Formula  Space group  System  Functional  Remark  top zone-centre optical mode [cm⁻¹]  lab value
FeNi3Al4  P4/mmm, no. 123  -2.4% biaxial strain in the (100) plane  DFT (PBEsol)  without LO-TO splitting  396  -
Cd2Ag3  Immm  -4.5% uniaxial strain along [001], other dimensions held  DFT (r2SCAN)  without LO-TO splitting  156  -
In2Ga2Sb3As  P3m1, no. 156  -  DFT (PBEsol)  without LO-TO splitting  213  -
Cu3NbSeTe3  R3m, no. 160  -  DFT (PBEsol)  without LO-TO splitting  298  -
AuSn  P21/m, no. 11  -  DFT-LDA  without LO-TO splitting  160  -
SrGaH5  F-43m, no. 216  -  hybrid DFT (HSE06)  without LO-TO splitting  1881  -
WMoS4  P-6m2  -2% uniaxial strain along [11-20]  r2SCAN+D3(BJ)  without LO-TO splitting  478  -
LaNiSi2  R-3m, no. 166  -  DFT (PBEsol)  without LO-TO splitting  328  -
BeTe  P42/mnm  +2% uniaxial strain along [110]  DFT (PBEsol)  without LO-TO splitting  507  BeTe (F-43m): highest zone-centre phonon 461 cm⁻¹ (film, Raman scattering)
YGaCO  R-3m  on the lattice of ScGaCO  DFT (PBEsol)  without LO-TO splitting  756  -
Al3RhGa2  Immm  -  DFT (r2SCAN)  without LO-TO splitting  338  -
CdBeZn2S4  P3m1, no. 156  on the lattice of MgBeZn2S4  DFT (r2SCAN)  without LO-TO splitting  610  -
Nb8Ni3Ru  C2/m, no. 12  -2% biaxial strain in the (001) plane  DFT (PBEsol)  without LO-TO splitting  270  -
TiCu4Al3  I4/mmm  -  MACE-MPA-0 (machine-learned potential)  without LO-TO splitting  313  -
V3CuN  Pm-3m, no. 221  on the lattice of Co3CuN  DFT (r2SCAN)  without LO-TO splitting  919  -
Nb2WSi6  C222, no. 21  -  PET-OMat-S (machine-learned potential)  without LO-TO splitting  410  -
In2Al2PSb3  P3m1  -  PET-MAD-S 1.6 (machine-learned potential)  without LO-TO splitting  404  -
ZrGeO4  Cmmm, no. 65  -  MACE-MPA-0 (machine-learned potential)  without LO-TO splitting  742  ZrGeO4 (I41/a): highest zone-centre phonon 802 cm⁻¹ (powder, Raman spectroscopy)
MgCdZn2Se4  R3m, no. 160  -  MACE-MPA-0 (machine-learned potential)  without LO-TO splitting  286  -
Ba4PBiO  I4mm, no. 107  +2.25% shear strain between [100] and [001]  hybrid DFT (HSE06)  without LO-TO splitting  285  -
Mg4PdGa  I422, no. 97  -  PET-OMat-S (machine-learned potential)  without LO-TO splitting  259  -
Na3LiH4Te4  P1  -  DFT (r2SCAN)  doubtful; without LO-TO splitting  2095  -
CsGaS2  R-3m, no. 166  -  DFT (r2SCAN)  without LO-TO splitting  312  -
CsPbInCl6  P312, no. 149  -  DFT (r2SCAN)  without LO-TO splitting  262  -
Ac2SH4  R-3m, no. 166  -  PET-OMat-S+D3(BJ) (machine-learned potential)  without LO-TO splitting  1177  -
Fr2KScBr2Cl4  I4/mmm, no. 139  -  DFT (r2SCAN)  without LO-TO splitting  300  -
YScC  P2/m, no. 10  +2.4% uniaxial strain along [010], other dimensions held  DFT (r2SCAN)  without LO-TO splitting  535  -
HgZnSTe  I212121  -  DFT (r2SCAN)  without LO-TO splitting  290  -
GaAl2P3  P3m1, no. 156  -  DFT (r2SCAN)  without LO-TO splitting  453  -
TiNi5  Cmmm, no. 65  -  HSE03  without LO-TO splitting  273  -
Y3LiCu2  P4/mmm  -  HSE12  without LO-TO splitting  340  -
CoIn  Pm-3m, no. 221  -  DFT (r2SCAN)  without LO-TO splitting  201  -